Crystal; Symmetry; Case; Method; V/N [Å³ per atom]; experiment
CuAlSn₂O₆; No. 146; -; rigid-ion Morse (force field); 10.4; -
ZrTi3Si3Ge; Pm; -1.6% biaxial strain in the (001) plane; DFT (PBE); 15.8; -
TiSiC2; P63mc; -1.5% biaxial strain in the (0001) plane; DFT (PBE); 11.6; -
TiNbGeSi₃; No. 5; -1% strain applied along the [100] axis; SevenNet-0 (machine-learned potential); 15.0; -
Si₅CGe₄; No. 119; +2% isotropic strain within the (001) plane; PET-OMAD-S (machine-learned potential); 19.0; -
ScGa₂AlO₆; No. 8; -; DFT (PBE); 10.8; -
Ta3Co3Ge2Si; P-6; -; DFT (PBEsol); 13.5; -
Pt4Si3Ge; Pm; -3% biaxial strain in the (001) plane; PET-OMAD-S (machine-learned potential); 14.8; -
ordered Cd₀.₇₅Hg₀.₂₅Se; No. 215; -; DFT (PBEsol); 28.3; -
bcc Rb; -; -; DFT (PBE); 91.2; volume = 88.56 Å³/atom (90 K, diffraction)
Se; No. 152; -1% isotropic strain within the (0001) plane; PBE+D3(BJ); 24.1; unstrained Se (P3121): volume = 26.10 Å³/atom (diffraction)
Cd₇Sb; No. 123; -; r2SCAN meta-GGA; 22.9; -
La₂ScAl₃O₉; No. 65; external pressure of 8 GPa; DFT (PBE); 10.3; -
ordered W₀.₅Mo₁.₅N; No. 12; -; r2SCAN meta-GGA; 12.1; -
Sr₂CdGaBi₄; No. 119; -; DFT-LDA; 28.3; -
Nb; -; -; r2SCAN meta-GGA; 18.0; volume = 18.07 Å³/atom (diffraction)
anatase (TiO₂); -; -3% isotropic strain within the (001) plane; r2SCAN meta-GGA; 11.2; unstrained TiO2 (I41/amd): volume = 11.36 Å³/atom (diffraction)
MoRu₂Ir₂Al₄; No. 156; -; DFT-LDA; 16.4; -
La₂YAl₃O₉; No. 65; +3% isotropic strain within the (001) plane; MACE-MPA-0 (machine-learned potential); 11.2; -
Sn2WSiO8; R3m; at 2 GPa; r2SCAN meta-GGA; 25.8; -
NbVC2; R-3m; -; SevenNet-l3i5 (machine-learned potential); 10.3; -
Ni; Fm-3m; -; revPBE; 11.1; volume = 10.94 Å³/atom (diffraction)
Ga₂AlN₃; No. 9; -1% isotropic strain within the (001) plane; DFT (PBE); 11.2; -
IrRhAg₆; No. 187; -; DFT (PBEsol); 15.9; -